Computed values

crystal	symmetry	case	theory	remark	result	experimental value
WPtNi	Imm2	-	PBEsol	-	a 2.715 Å; lattice parameter b 3.759 Å; c lattice constant 7.992 Å; density 17.82 g/cm³; average distance from each atom to its closest neighbor 2.625 Å; smallest interatomic separation 2.617 Å	-
InGaSe2	P-3m1	Zn substituting for Ga, under -1.2% of biaxial strain in the (0001) plane, 1 in 8	B3LYP	doubtful	calculated maximum bandgap in the neighbourhood of the Fermi energy 1.003 eV; net magnetic moment of the simulation cell (spin only) 0.500 μB; largest on-site spin moment 0.071 μB	-
AlPb2TaO6	Pmm2, #25	F at the O position (site 4 of 5), 8.33% F	r²SCAN	-	a 4.042 Å; lattice parameter b 7.774 Å; c lattice constant 3.955 Å; mean distance between the dopant and its 2 nearest neighbours 2.127 Å; ΔV_atom/V_atom 1.416 %	-
Y2In2Sc4AlGa3N12	C2	-	MACE-MPA-0 (machine-learned potential)	-	highest Gamma-point phonon wavenumber of the calculated cell 589.1 cm-1; alloy formation enthalpy from the C2 parent compounds YInSc2Al2N6 and YInSc2Ga2N6 -4.593 meV atom⁻¹	-
tetragonal SnO	-	two-dimensional structure, 3 layers	LDA	-	valence band maximum below the vacuum level 4.59 eV	SnO (P4/nmm): ionisation energy 4.65 eV (film, p-type, measured in air, photoelectron spectroscopy in air)
ordered ZnS0.75Se0.125Te0.125	Cm, #8	-	PBEsol	-	E_form -0.71 eV/atom	-
CoNi	Fd-3m, #227	(001)-oriented surface, 6.9 Å film	PBEsol	-	surface energy 2.81 J m⁻²	-
SiC4	R3m, #160	N at the C position (site 8 of 8), 1 in 32	LAK	doubtful: it includes the strain energy of another functional's geometry	substitutional energy -0.36 eV	-
ordered Hf0.5Zr0.5C	R-3m, #166	P at the C position, 1 in 14	PBEsol	-	a 3.313 Å; c lattice constant 16.20 Å; mean distance between the dopant and its 6 nearest neighbours 2.463 Å; ΔV_atom/V_atom 2.940 %	-
AgGaO2	P3m1, #156	-	revPBE	doubtful: it includes the strain energy of another functional's geometry	E_form -0.83 eV/atom	-
VCr2AlO6	R3, #146	-	PBE+U	not the ground state	net magnetization 0.80 μB per atom	-
BaPbZr2O6	Amm2, #38	neutral vacant O site (6-fold site), 30-atom cell, from the pure elements	PBE	-	formation energy E_f 6.27 eV	-
Pd2GeSi	Pmn21	-	PBE	-	density of electronic states g(E) within roughly 0.4 eV on either side of the Fermi level 0.291 states/eV per atom	-
zinc-blende CdSe	-	neutral vacant Se site, 32-atom cell	AM05	-	calculated maximum bandgap in the neighbourhood of the Fermi energy 1.406 eV; calculated HOMO-LUMO gap 1.406 eV	undoped CdSe (zincblende, F-43m): band gap 1.7 eV (300 K)
ordered Sr0.5Ca0.5O	P-6m2, #187	(11-20)-oriented surface, 6.8 Å film	PBEsol	-	CBM depth below vacuum 1.14 eV	-
1T-HfSe2	-	neutral vacant Se site, under +0.8% of biaxial strain in the (0001) plane, 27-atom cell	PBE+D3(BJ)	doubtful	net magnetic moment of the simulation cell (spin only) 0.442 μB; largest on-site spin moment 0.035 μB	-
3R-MoTe2	-	two-dimensional structure, 1 layer	r²SCAN	-	valence band maximum below the vacuum level 5.00 eV	MoTe2 (P63/mmc): ionisation energy 4.9 eV ((0001) face, photoemission)
GaAlSb2	R3m	(11-20) surface, 4.3 Å film	PBEsol	-	valence band maximum below the vacuum level 4.99 eV	-
TiO	P-62m	-	PBE	-	a 5.023 Å; c lattice constant 2.876 Å	a = 4.994, c = 2.877 Å (single crystal, X-ray diffraction)
ThAgPO	P4/nmm, #129	(100)-oriented surface, 5.9 Å film	r²SCAN	-	density of electronic states g(E) within roughly 0.2 eV on either side of the Fermi level 0.187 states/eV per atom	-
ordered Ta0.25Nb0.75O2	Cmmm, #65	-	MACE-MPA-0 (machine-learned potential)	-	shear modulus (VRH average) 75.43 GPa; modulus of elasticity (Hill average) 204.8 GPa	-
Ti5MoN6	C2/m, #12	(100)-oriented surface, 13.4 Å film	r²SCAN	-	WF 3.24 eV	-
Bi3V3N8	Pm	neutral V interstitial, 28-atom cell, from the pure elements	LDA	doubtful: it includes the strain energy of another functional's geometry	formation energy E_f -3.00 eV	-
cinnabar CdTe	-	-	PBE+D3	doubtful: it includes the strain energy of another functional's geometry	E_form -0.32 eV/atom	CdTe (F-43m): formation enthalpy -102.6 kJ/mol, or -0.5317 eV/atom (298 K)
SnSiGe2O8	P2	-	PBEsol	-	density 6.122 g/cm³; average distance from each atom to its closest neighbor 1.835 Å; a 4.401 Å; lattice parameter b 5.361 Å; c lattice constant 4.833 Å; lattice parameter β (conventional cell) 92.14 °	-
ordered TiNiSi0.75Ge0.25	Pm, #6	-	LDA	-	E_form -0.86 eV/atom	-
MnBi	P6_3/mmc, #194	(11-20)-oriented surface, 4.2 Å film	MS2	-	density of electronic states g(E) within roughly 0.2 eV on either side of the Fermi level 0.559 states/eV per atom; spin polarization near the Fermi level -0.89 %; largest on-site spin moment 3.642 μB	-
TiSiO4	Cmmm	(100) surface, 15.6 Å film	HSE06	-	calculated band gap 2.47 eV	-
ordered Cd0.2Hg0.8S0.8Te0.1Se0.1	Pm, #6	-	MACE-MPA-0 (machine-learned potential)	-	E_form -0.24 eV/atom	-
PdPt2Co3O6	C2/m, #12	(010)-oriented surface, 4.2 Å film	LDA	-	density of electronic states g(E) within roughly 0.2 eV on either side of the Fermi level 1.013 states/eV per atom; spin polarization near the Fermi level -37.38 %; largest on-site spin moment 1.475 μB	-
PbSnTe2	P4/mmm, #123	Sb at the Te position (next to 2 Pb and 4 Sn), 1 in 16	PBEsol	-	substitutional energy 0.97 eV	-
Y2TaNbO8	C2	neutral Nb interstitial, 24-atom cell, from the pure elements	PBE	doubtful: it includes the strain energy of another functional's geometry	formation energy E_f 4.19 eV	-